1. hexagonal LaPtPb intermetallic in P6₃/mmc, hexagonal: DFT-r2SCAN ΔEf -0.91 eV per atom
2. BaThO3 in Cmcm: DFT-r2SCAN atomic volume 18.2 Å³ per atom; vs measured: BaThO3 (Pm-3m): volume = 17.98 Å³/atom (diffraction)